At the PW91 level, a (100)-oriented monoclinic TaNO surface (C2/m) (thickness t = 12.4 Å) shows a calculated smallest direct gap of 2.458 eV. Experimentally, bulk TaNO (C2/m) has a smallest direct gap of 2.59 eV (powder, optical).

According to PBE+D3(BJ), a (110)-oriented tetragonal ordered RbCl₀.₅I₀.₅ surface (P4/mmm) (thickness t = 14.6 Å) has a calculated smallest direct gap of 3.605 eV.